Benchmark for rock-salt CsH (Fm-3m)

Volume. Calculations give 32.48 Å³/atom with r²SCAN, 28.3 Å³/atom with DFT-LDA, 33.47 Å³/atom with PET-OMat-S (machine-learned potential), 31.13 Å³/atom with vdW-DF-cx, 32.02 Å³/atom with SCAN, 32.4 Å³/atom with r²SCAN0, 31.56 Å³/atom with r²SCAN+D3(BJ), 31.82 Å³/atom with the RPA on the volume (on PBEsol's orbitals), 32.64 Å³/atom with HSE, 31.41 Å³/atom with rev-vdW-DF2, 32.6 Å³/atom with MS2, 33.54 Å³/atom with revPBE+D3(BJ), 30.85 Å³/atom with rVV10 and 32.72 Å³/atom with PBE0. Experiment gives 32.40 Å³/atom (diffraction).

Cohesive energy. Calculations give 1.84 eV/atom with AFQMC on cohesion (with the RPA's size correction), 1.85 eV/atom with AFQMC, on the r²SCAN+rVV10 structure, 1.77 eV/atom with r²SCAN, 1.77 eV/atom with the RPA on formation and cohesion (on PBEsol's orbitals), 1.8 eV/atom with diffusion Monte Carlo, on the r²SCAN+rVV10 structure, 1.65 eV/atom with GGA-PBE and 1.85 eV/atom with r²SCAN+rVV10. Measurements give 82 kcal/mol, or 1.78 eV per atom and 82.7 kcal/mol, or 1.79 eV per atom (298 K).

Density. Calculations give 3.42 g/cm³ with r²SCAN, 3.41 g/cm³ with HSE, 3.43 g/cm³ with r²SCANh, 3.58 g/cm³ with r²SCAN+rVV10, 3.34 g/cm³ with GGA-PBE and 3.627 g/cm³ with GGA-PBEsol. Experiment gives 3.42 g/cm³ (rock salt, direct determination), 3.41 g/cm³ (cubic), 3.4 g/cm³ (B1) and 3.43 g/cm³.